Calculated properties

DFT (PBE) predicts that NiFe5 (Cmmm) has an E_f of 0.01 eV atom⁻¹.

HSE06@PBE predicts that Al2Ga4P5As (Cm) (biaxially strained by +2% in the (001) plane) has a theoretical minimum direct energy gap of 1.954 eV.

DFT (PBE) predicts that ordered In0.5Al0.5Sb (R3m) (at 1.5 GPa) has a length of lattice vector a of 4.496 Å, a c lattice constant of 22.04 Å, a theoretical density of 4.975 g cm⁻³, an average nearest-neighbour interatomic distance of 2.711 Å, a shortest Al–neighbor distance in the first coordination shell of 2.665 Å and a d_max from Al to its first coordination shell of 2.719 Å.

MS2 predicts that ordered Nb0.5Ta0.5Ge (Pmm2) has a theoretical band gap of 0.00 eV.

PET-OMat-S (machine-learned potential) predicts that NiPtGeSi (P4mm) (biaxially strained by +3% in the (010) plane) has an energy relative to the unstrained structure of 11.05 meV atom⁻¹ and an average of the two in-plane principal stresses (tension taken as positive) of 3.845 GPa.

r2SCAN meta-GGA predicts that B6P5N (Cm) (shear strain of +1.5% between the [100] and [010] directions) (remark: doubtful) has a CBM effective mass of 0.39 m0.

DFT-LDA predicts that Hg4Cr2As3I3 (Pm) (-1.5% biaxial strain in the (100) plane) has an average DOS within approximately ±0.4 eV of the Fermi level of 0.250 states/eV per atom, a spin polarisation near the Fermi level of 72.69 % and a largest atomic spin magnetic moment of 4.254 μ_B.

r²SCAN+D3(BJ) predicts that ordered MoS0.25Se1.75 (Pm) (biaxially strained by -1.5% in the (001) plane) has a harmonic mean of the directional hole effective masses of 1.010 m0, an energy relative to the unstrained structure of 7.233 meV atom⁻¹ and an average of the two in-plane principal stresses (tension taken as positive) of -3.732 GPa.

In the lab, unstrained TiSrO3 (cubic perovskite, Pm-3m) shows a highest zone-centre phonon of 544 cm⁻¹ (single crystal, 300 K, infrared ellipsometry). DFT (PBE) gives cubic TiSrO3 (biaxially strained by +1.5% in the (001) plane) (remark: without LO-TO splitting) a highest-frequency Γ mode without LO–TO splitting of 508 cm⁻¹.

As measured, unstrained InP (F-43m) has a volume of 25.03 Å³/atom (diffraction). Vashishta (force field) gives InP ([111] axis strained uniaxially by -2%) a V/N of 25.0 A^3/atom.

RPBE predicts that WAs (P6_3mc) has an average DOS within approximately ±0.2 eV of the Fermi level of 0.964 states/eV per atom.

Experimentally, PtGe (Pnma) has a = 5.75, b = 3.72, c = 6.11 Å (powder, X-ray diffraction, on the paper's own axes). r2SCAN meta-GGA gives MnP-type PtGe a theoretical density of 13.53 g cm⁻³, an average nearest-neighbour interatomic distance of 2.485 Å, a length of lattice vector a of 5.777 Å, a length of lattice vector b of 3.705 Å, a c lattice constant of 6.141 Å and an average distance from the Pt site to its 10 nearest neighbors of 2.752 Å.

DFT (PBE) predicts that MoPtS4 (P2/m) (remark: doubtful: it includes the strain energy of another functional's geometry) has an E_f of -0.32 eV atom⁻¹.

DFT-LDA predicts that AgTe (F-43m) (remark: doubtful: it includes the strain energy of another functional's geometry) has an energy per atom referenced to the Pnma structure of 81.31 meV atom⁻¹.

MS2 predicts that ordered NiGe0.5Si0.5 (P2_1/m) has an average DOS within approximately ±0.2 eV of the Fermi level of 0.272 states/eV per atom.

DFT (PBEsol) gives GaSc2YN4 (C2/m) an average distance from the Ga site to its 6 nearest neighbors of 2.250 Å.